Calculated properties

wurtzite CdS (P6$_3$mc), (10$\bar{1}$0)-oriented surface, film thickness 10.9 Å
functional: PBE0@PBE
electron affinity χ: 4.01 eV
observed: CdS (P63mc): electron affinity 4.66 eV (photoemission ionisation energy minus band gap)

MgCdZn$_2$S$_4$ (Cm), (010)-oriented surface, film thickness 5.9 Å
functional: HSE06
calculated E$_g$^dir: 3.656 eV

Ba4ScSbTa2O12 (P4/mmm)
functional: MACE-MPA-0 (machine-learned potential)
remark: doubtful: the cell and its end members may not have kept one structure
energy relative to the composition-weighted average of Ba$_2$ScTaO$_6$ and Ba$_2$SbTaO$_6$ in their P4/mmm forms: 10.54 meV atom⁻¹

Al, (0001) film, about 7 Å thick
functional: PBEsol
calculated energy gap: 0.00 eV

alpha-Ga$_2$O$_3$
functional: PBEsol
lattice parameter a: 5.005 angstrom
unit-cell parameter c: 13.46 angstrom
observed: a = 4.979, c = 13.429 Å (α (corundum type), 297 K, X-ray diffraction)

K$_5$Ca$_2$P$_3$ (I4/mmm)
functional: PBE
enthalpy of formation: -0.52 eV atom⁻¹

Sn2Si2CGe3 (Pm), Sb substituting for Sn (next to 2 C), 12.5% Sb
functional: PBEsol
DOS within ~0.4 eV of E$_F$: 0.120 states/eV per atom

Rb$_3$Cr$_2$Cl$_9$ (P6$_3$/mmc), Re-for-Cr substitution (Re$_{Cr}$), 1 out of 4
functional: PBEsol
total spin magnetic moment of the cell: 11 μ_B
maximum site-projected spin moment: 2.550 μ_B

beta-GaSe (P63/mmc)
functional: PBE+D3(BJ)
lattice parameter a: 3.770 angstrom
unit-cell parameter c: 15.96 angstrom
observed: a = 3.76, c = 15.94 Å (X-ray diffraction)

Cs$_3$K (Fm$\bar{3}$m)
functional: PBEsol
mean atomic volume: 96.9 Å³ per atom

CdHgZnTe$_3$ (Imm2), (100)-oriented surface, film thickness 9.0 Å
functional: PET-OMat-S (machine-learned potential)
surface formation energy: 0.16 J/m^2

K2Na2PCl (Pmn21)
functional: PBEsol
lattice parameter a: 4.842 angstrom
lattice parameter b: 8.039 angstrom
unit-cell parameter c: 8.682 angstrom
mass density: 1.873 g/cm³
⟨d$_{NN}$⟩: 2.966 angstrom
mean separation ⟨d⟩ between phosphorus and its 9 closest neighbors: 3.096 angstrom

Al$_2$O$_3$ (R3m), neutral vacancy on the Al sublattice (V$_{Al}$) (5-fold site), 35-atom host supercell, O-rich regime
functional: r2SCAN+D3(BJ)-ATM
formation energy: 4.09 eV

In5P4As (I-4m2), (100) surface, 4.2 Å film
functional: PBE
surface formation energy: 0.44 J/m^2

2H-MoS2 (P63/mmc)
functional: LDA
calculated widest gap in the density of states around E$_F$: 0.796 eV
calculated ε(lowest unoccupied) − ε(highest occupied): 0.796 eV

MoSSe (Cm)
functional: r2SCAN+rVV10
enthalpy of formation: -0.91 eV atom⁻¹

PtPd$_2$Hg (C2/m), (010)-oriented surface, film thickness 7.3 Å
functional: vdW-DF-C09
workfunction: 4.53 eV

Bi$_2$VAsO$_8$ (C2), Pb-for-Bi substitution (Pb$_{Bi}$) (site 2 of 2), 1 out of 4
functional: PBE
lattice parameter a: 7.301 angstrom
lattice parameter b: 11.86 angstrom
unit-cell parameter c: 5.159 angstrom
avg. dopant–NN distance (8 neighbors): 2.503 angstrom
per-atom volume change ΔV/V$_0$: 0.350 %

hexagonal GaP, (10$\bar{1}$0)-oriented surface, film thickness 10.1 Å
functional: PBE+D3(BJ)
calculated E$_g$^dir: 1.516 eV
observed: GaP (P63mc): band gap 2.19 eV (nanostructure, film, 10 K, photoluminescence excitation)

LaTiGe$_2$ (Cmcm), (001)-oriented surface, film thickness 4.1 Å
functional: PBEsol
surface formation energy: 1.41 J/m^2

C40 NbSi$_2$, (0001)-oriented surface, film thickness 11.0 Å
functional: PBEsol
workfunction: 4.13 eV
observed: NbSi2 (P6222): work function 4.34 eV

oP10-FeB$_4$
functional: PBE
enthalpy of formation: -0.16 eV atom⁻¹

cuprite Cu$_2$O, (111)-oriented surface, film thickness 4.9 Å
functional: PBEsol+U
E$_{vac}$ − E$_{VBM}$: 5.56 eV
observed: ionisation energy 5.78 eV ((111) face, 90 K, 6 eV laser photoemission)

BiNbO$_4$ (P2/c), (010)-oriented surface, film thickness 5.7 Å
functional: PBE
calculated E$_g$^dir: 3.018 eV
observed: BiNbO4 (P-1): optical gap 3.36 eV (at an unstated temperature, by diffuse reflectance, on a polycrystal)